First-principles data

Q: What does LDA give for rhombohedral CSc3 (R-3c)?
A: The density of states within about 0.2 eV of the Fermi level is 1.449 states/eV per atom.

Q: What does HISS give for Heusler AlMnNi2?
A: The density of states within about 0.2 eV of the Fermi level is 0.103 states/eV per atom, the spin polarisation near the Fermi level is 94.25 % and the largest spin moment on one atom is 4.219 μB.

Task: estimate the M11-L result for tetragonal AgLiO4Sr2 (P4/mmm).
Answer: calculated band gap 1.1 eV

Q: What does MACE-MPA-0 (machine-learned potential) give for Sr2FeCuO6 (R-3) (remark: doubtful)?
A: The shear modulus (Hill average) is 60.90 GPa, the Young's modulus (Hill average) is 156.0 GPa, the elastic constant C11 is 200.8 GPa, the elastic constant C12 is 78.76 GPa, the elastic constant C13 is 76.02 GPa and the elastic constant C33 is 204.5 GPa.

Task: estimate the HSE06 result for tetragonal Al2Se5 (I4/m) (-0.5% (001) biaxial strain).
Answer: calculated smallest direct gap 2.567 eV

Task: estimate the LDA result for tetragonal CdMgP4Si2 (I-4).
Answer: hole mass (harmonic mean over directions) 0.347 m_e

Q: What does r2SCAN give for Hf2RhAl3 (R-3m)?
A: The resistivity from phonons at 300 K (in the basal plane) is 33.19 μΩ cm, the resistivity from phonons at 300 K (along c) is 19.39 μΩ cm, the electron-phonon coupling constant λ is 0.370 and the electrons' mean free path at 300 K is 5.753 nm.

Q: What does r2SCAN give for tetragonal SbTiZn (P4/nmm)?
A: The density is 6.737 g/cm³, the mean distance to the nearest neighbour is 2.734 Å, the lattice constant a is 3.810 Å, the lattice constant c is 7.982 Å and the mean distance from the Zn site to its 8 nearest neighbours is 2.815 Å.

Task: estimate the LDA result for trigonal AlZn2 (P-3m1).
Answer: volume 14 Å³/atom

Task: estimate the PET-OMAD-S+D3(BJ) (machine-learned potential) result for CaMgPCl (R-3m).
Answer: volume 22 Å³/atom

Task: estimate the r2SCAN result for tetragonal CuF2K (I-42d).
Answer: volume 15 Å³/atom

As measured, NiSi2 (Fm-3m) has a plasma energy of 4.6 eV.
Q: What does r2SCAN give for fluorite-type NiSi2?
A: The density of states within about 0.2 eV of the Fermi level is 0.272 states/eV per atom, the mean Fermi velocity is 6.645 10⁵ m/s, the Drude plasma energy (mean over directions) is 5.377 eV and the resistivity times mean free path, ρλ (mean over directions) is 13.76 10⁻¹⁶ Ω m².

Q: What does r2SCAN give for cubic MoZn4Zr (F-43m) (+1% (111) biaxial strain)?
A: The lowest optical phonon at the zone centre (negative if imaginary) is 99.99 cm⁻¹.

Q: What does PBEsol give for triclinic BaGeSrTe5 (P1)?
A: The bulk modulus is 29 GPa.

Q: What does PET-MAD-S 1.6 (machine-learned potential) give for CaAuAs (P63mc) (remark: doubtful)?
A: The shear modulus (Hill average) is 30.03 GPa, the Young's modulus (Hill average) is 77.48 GPa, the elastic constant C11 is 135.8 GPa, the elastic constant C12 is 66.58 GPa, the elastic constant C13 is 26.90 GPa and the elastic constant C33 is 78.60 GPa.

Task: estimate the r²SCAN+D3(BJ) result for tetragonal GeHfSe4 (I4_1/a) (+2.4% [100] uniaxial strain, lateral dimensions fixed).
Answer: density of states within about 0.4 eV of the Fermi level 0.261 states/eV per atom